rev-vdW-DF2 run on W2Zr2SeTe7 [Pm] finished: mean distance from the Zr site to its 6 nearest neighbours = 2.853 Å
WC run on NaLiS2 [#156] finished: theoretical band gap = 1.04 eV
HSE06@PBE run on tetragonal zirconium oxide, at 7.5 GPa finished: theoretical band gap = 6.10 eV [measured: ZrO2 (tetragonal, P42/nmc) at ambient pressure: band gap 5.8 eV]
LDA run on hcp Nb [P63/mmc] finished: density = 8.809 g/cm³, mean distance to the nearest neighbour = 2.799 Å, lattice constant a = 2.799 Å, lattice constant c = 5.164 Å, mean distance from the Nb site to its 12 nearest neighbours = 2.922 Å [measured: Nb (Im-3m): density 8.57 g/cm³ (at STP)]
vdW-DF run on NaFeO2 (sodium ferrite) [#12] finished: largest spin moment on one atom = 3.865 μB [measured: NaFeO2 (β, Pna21): ordered moment 4.2 μB (for Fe, 290 K)]
GGA-PBEsol run on PrFe2Ge2 [#139], [100], [001] shear strain component = +3.38% (remark: doubtful) finished: magnetic moment = 0.31 μB/atom [measured: unstrained PrFe2Ge2 (I4/mmm): saturation moment per atom 0.6 μB (in a saturating field, along c, 2 K, SQUID magnetisation at 55 kOe)]
vdW-DF run on Mg2Zn2Se3Te [#6] finished: volume = 28.5 Å³/atom
PET-OMat-S (machine-learned potential) run on HfPtS2Te2, 2D form, +1.5% uniaxial strain along the shortest lattice vector finished: energy relative to the unstrained cell = 1.558 meV/atom, uniaxial stress, positive in tension = 0.876 N/m